Computed values

Crystal & Symmetry & System & Method & Remark & Result & observed \\
\hline
(110)-oriented Zr4ZnIn surface & No. 12 & 14.5-Å-thick slab & HSE06 & - & D(E) averaged from about 0.2 eV below to about 0.2 eV above EF 0.443 states/eV per atom & - \\
Zr4N3 & No. 160 & - & r2SCAN & - & unit-cell parameter a 3.237 angstrom; cell parameter along the c axis 32.09 angstrom & - \\
Cr2CoB2 & No. 127 & - & r2SCAN+rVV10 & - & computed energy gap 0.0 eV & - \\
Ag2Zn5Al & No. 139 & neutral v_Zn (next to 4 Ag and 8 Zn), vs. pure elements, 32 atoms/cell & r2SCAN & - & E_form 0.2 eV & - \\
Li4Ca2MgSi2N6 & C2/m & - & M06-2X & - & computed maximum gap around the Fermi energy 7.316 eV; computed E_LUMO − E_HOMO 7.316 eV & - \\
rhombohedral Sb2Te3 & R-3m & Bi substituting for Sb, 1 in 14 & rev-vdW-DF2 & - & computed E_LUMO − E_HOMO 0.038 eV & - \\
Cu2CdGeSTe3 & No. 8 & P_Te (site 1 of 2), 1-in-12 replacement & GAM & doubtful: it includes the strain energy of another functional's geometry & ΔE_sub 0.9 eV & - \\
Ir4Rh5 & I4/mmm & (110) surface, 11.4 Å film & r2SCAN & - & surface energy γ 3.1 J m-2 & - \\
(110)-oriented MgRhPdZn surface & No. 216 & 8.6-Å-thick slab & PBEsol & doubtful & D(E) averaged from about 0.2 eV below to about 0.2 eV above EF 0.340 states/eV per atom & - \\
(101)-oriented L10 VPt surface & - & 19.8-Å-thick slab & LDA & doubtful: it includes the strain energy of another functional's geometry & surface energy γ 2.6 J m-2 & - \\
SnPtS2Se2 & - & neutral v_Se (next to 1 Pt and 2 Sn) in a sheet, 36 atoms per supercell & r2SCAN+D3(BJ)-ATM & doubtful & ionisation energy 5.7 eV & - \\
chalcopyrite ZnSiP2 & I-42d & Bi substituting for Si, 1 in 8 & mBJ & - & computed maximum gap around the Fermi energy 0.794 eV; computed E_LUMO − E_HOMO 0.000 eV & undoped ZnSiP2 (chalcopyrite, I-42d): band gap = 2.07 eV (298 K, pseudodirect, possibly indirect) \\
Mg4TeS3 & Amm2 & - & r2SCAN & - & E_form -1.4 eV per atom & - \\
K2Mn3S4 & No. 13 & neutral v_S (site 2 of 2), vs. pure elements, 36 atoms/cell & r2SCAN & not the ground state & E_form 3.8 eV & - \\
Y2Ni2O7 & Fd-3m & N substituting for O (next to 2 Ni), 1 in 28 & r2SCAN+rVV10 & - & cell spin magnetic moment 1 μ_B; maximum atom-resolved spin moment 0.748 μ_B & - \\
La2Cu2P3 & P-1 & neutral Cu vacancy (5-fold site), 28-atom cell & r2SCAN & - & D(E) averaged from about 0.4 eV below to about 0.4 eV above EF 0.365 states/eV per atom & - \\
(10-10)-oriented AuBi2Sb surface & No. 166 & 7.4-Å-thick slab & PET-OMAD-S (machine-learned potential) & - & surface energy γ 0.4 J m-2 & - \\
K2ThF6 & No. 189 & O_F (10-fold site), x_O = 16.7% & HSE06 & - & cell parameter along the c axis 3.840 angstrom; average distance from the dopant site to its 10 nearest neighbors 2.680 angstrom; ΔV/V (per-atom volumes) 2.629 % & - \\
HfPtSi & No. 62 & Fe_Pt, 1-in-8 replacement & r2SCAN+rVV10 & - & cell spin magnetic moment 1.963 μ_B; maximum atom-resolved spin moment 2.150 μ_B & - \\
(110)-oriented Ca4ZnAl surface & No. 123 & 7.8-Å-thick slab & WC & - & electron work function 3.0 eV & - \\
(001)-oriented wolframite-type FeMoO4 surface & - & 4.9-Å-thick slab & r2SCAN & - & surface energy γ 0.8 J m-2 & - \\
B2 TaRu & Pm-3m & - & r2SCAN & - & unit-cell parameter a 3.159 angstrom; calculated density 14.86 g/cm³; mean distance to the closest neighbouring atom 2.736 angstrom; mean Ta–neighbor distance (8 nearest neighbors) 2.736 angstrom & a = 3.187 Å (diffraction); TaRu (L1_0, P4/mmm): density = 14.83 g/cm³ \\
NaTlO2 & No. 141 & Zn_Na, 1-in-8 replacement & r2SCAN & - & ΔE_sub 0.9 eV & - \\
ScIrGa2 & No. 11 & - & HSE06 & doubtful: it includes the strain energy of another functional's geometry & E_form -0.8 eV per atom & - \\
Hf3Ti5Zn2 & No. 38 & - & PET-MAD-S 1.6 (machine-learned potential) & - & E_form -0.1 eV per atom & - \\
Mg3Zn3S4Te2 & No. 156 & As_S (site 2 of 4), 1-in-12 replacement & PBEsol+D3(BJ) & doubtful & cell spin magnetic moment 0.006 μ_B; maximum atom-resolved spin moment 0.001 μ_B & - \\
(001)-oriented BaPdZn2 surface & No. 63 & 3.8-Å-thick slab & HSE06 & - & D(E) averaged from about 0.2 eV below to about 0.2 eV above EF 0.202 states/eV per atom & - \\
ZnInNO & No. 26 & Cd_In, 1-in-8 replacement & BEEF-vdW & doubtful: the moment doesn't fit the electron count, so bands are partly filled on this k-mesh & cell spin magnetic moment 0.674 μ_B; maximum atom-resolved spin moment 0.116 μ_B & - \\
(110)-oriented NaBaHgBi surface & No. 216 & 8.5-Å-thick slab & r2SCAN & - & surface energy γ 0.4 J m-2 & - \\
(0001)-oriented ZrTi6Ge4 surface & No. 166 & 7.0-Å-thick slab & HSE06 & - & electron work function 4.5 eV & - \\
(100)-oriented K2NaScF6 surface & No. 87 & 11.9-Å-thick slab & HSE12s & - & computed energy gap 7.3 eV & - \\
PdAsO4 & No. 109 & - & r2SCAN+D3(BJ)-ATM & - & E_form -0.9 eV per atom & - \\